Simulation summary

DFT (r2SCAN) predicts that MgZr₄N₆ [C2/c, #15] has a density ρ of 5.55 g cm⁻³, an energy relative to the most stable decomposition products of 28 meV per atom and a cohesive energy of 6.54 eV atom⁻¹. hybrid DFT (HSE06) gives InAl₄N₅ [Cc, #9] a formation enthalpy of -1.16 eV atom⁻¹. DFT (r2SCAN) predicts that Sc₄Mo₅C₉ [P6̄m2, #187] has a density ρ of 6.45 g cm⁻³, an energy relative to the most stable decomposition products of 10 meV per atom and a density of states at the Fermi level of 0.36 per eV per atom. hybrid DFT (HSE06) predicts that Ge₃Te₄S₂ [Fdd2, #43] has a computed Eg of 1.76 eV. DFT (r2SCAN) gives Hf2Al4C5 [R-3m] a mean atomic volume of 11.8 A^3/atom. DFT (r2SCAN) predicts that Cd₄SnAs₂Se₃ [I4̄m2, #119] has a density ρ of 5.54 g cm⁻³, an energy relative to the most stable decomposition products of 12 meV per atom and a cohesive energy of 2.61 eV atom⁻¹. DFT (r2SCAN) gives YAuGa₆ [P4/mmm, #123] a density ρ of 7.65 g cm⁻³, an energy relative to the most stable decomposition products of 48 meV per atom, a cohesive energy of 3.41 eV atom⁻¹ and a density of states at the Fermi level of 0.19 per eV per atom. DFT (PBEsol) predicts that CaHfZrN₃ [P3m1, #156] has a density ρ of 7.85 g cm⁻³, an energy relative to the most stable decomposition products of 1 meV per atom and a density of states at the Fermi level of 0.16 per eV per atom. G0W0 from r²SCAN gives ScNb3O6 [P6322] (start: r²SCAN) a lowest direct Eg^QP (G0W0 from r2SCAN) of 2.04 eV and a smallest vertical gap minus band gap by single-shot GW on r2SCAN orbitals of 0.00 eV. DFT (r2SCAN) predicts that K₃Na₃Sc₂In₄O₁₂ [C2/m, #12] has a mean atomic volume of 13.2 A^3/atom. a learned potential, quasi-harmonic to first order, on a structure that the potential relaxed and DFT didn't gives OsAl [Pm-3m] an axial thermal expansivity (1/c)(dc/dT) at 300 K from an ML potential of 7.2 10⁻⁶/K. r²SCANh predicts that K₇NaNb₈O₁₆F₁₆ [P1, #1] has a computed band gap including spin-orbit coupling of 4.25 eV, a density ρ of 3.64 g cm⁻³ and an energy relative to the most stable decomposition products of 0 meV per atom. DFT (r2SCAN) predicts that SrCaZn₂O₂Te₂ [P3m1, #156] has a formation enthalpy of -1.80 eV atom⁻¹. r²SCAN, with independent particles gives Ta₄N₅ [I4/m, #87] an optical constant k of the film at 365 nm of 1.59 and a Re(ñ) of the film at 365 nm of 1.65. r²SCAN+rVV10 gives a (001)-oriented surface of Cs₂Te (cesium telluride) [Pnma, #62] a surface energy σ of 0.25 J/m^2. DFT (r2SCAN) gives a (100)-oriented surface of Gd₂Mn₂Ni₅Cu₃ [P2/m, #10] a surface energy σ of 1.75 J/m^2. r²SCAN, Reuss's bound at 300 K gives Hf₂ZrO₃ [P6̄2m, #189] a bulk modulus in the Reuss approximation at T = 300 K from the r2SCAN meta-GGA of 214.0 GPa. AMSET (on r²SCAN's bands) predicts that GaAlN₂ [Pmc2₁, #26] (wavelength: 193, thickness: 2000, diameter: 80, bias: 5, gap: HSE06, bands: semilocal) has an electron mobility in the photodiode of 955.8 cm²/(V s) and a μp in the photodiode of 42.2 cm²/(V s). Boltzmann equation in the hybrid HSE06 predicts that VO [Pmmn] (temperature: 300) (remark: without scattering by spins) has an average lattice thermal conductivity at 300 K from the Boltzmann transport equation (HSE06) of 54.76 W/(m·K), a min. principal κL (300 K, BTE, HSE06) of 46.30 W/(m·K) and an anisotropy factor κ_lat(max)/κ_lat(min) at T = 300 K from the BTE with the HSE06 hybrid functional of 1.40. DFT (r2SCAN) gives Ba6Hf5TaO17N [Pmmm] a compression modulus of 176 GPa. HSE06+D3 gives Cu₂GeSiHI₃ [P3m1, #156] a computed minimum vertical gap between the valence and conduction bands of 1.38 eV, a computed band gap including spin-orbit coupling of 1.06 eV, a density ρ of 5.23 g cm⁻³ and an energy relative to the most stable decomposition products of 98 meV per atom. hybrid DFT (HSE06) gives CdGa₂GeAs₄ [P222₁, #17] a computed Eg of 0.49 eV. hybrid DFT (HSE06) predicts that NaSr₂SbS₄ [Cm, #8] has a computed Eg of 1.98 eV. r²SCAN+rVV10 predicts that PbSnGeTe₃ [P3m1, #156] has a magnetization M of 0.00 μ_B/atom. r²SCAN+U gives CaThV2O8 [C2/c] a G-modulus of 41 GPa and an elastic modulus (E) of 109 GPa. r²SCAN+rVV10 predicts that NaSiB6 [Cmce] has a compression modulus of 160 GPa. DFT (r2SCAN) gives Cr₄AlB₄ [Immm, #71] (spin-orbit: if heavy) a ρ(300 K) for 8 nm × 8 nm wire (r2SCAN, SOC-corrected where applicable) of 26.1 μΩ-cm. r²SCAN+rVV10 predicts that the (10-14) surface of KZn4As2P [R-3m] has an IP of 3.66 eV. r²SCAN+U predicts that MnTiGeO₅ [P1̄, #2] has a formation enthalpy of -2.46 eV atom⁻¹. DFT (r2SCAN) predicts that α-titanium silicon carbide has a mean atomic volume of 12.0 A^3/atom. When Ti3SiC2 (P63/mmc) is measured, the volume is 11.96 Å³/atom (diffraction). DFT (r2SCAN) predicts that a (011̄5)-oriented surface of YSnGeSi₆O [R3̄m, #166] has a surface energy σ of 1.22 J/m^2. r²SCAN+rVV10 predicts that ZnSeO4 [I-4] has a compression modulus of 18 GPa.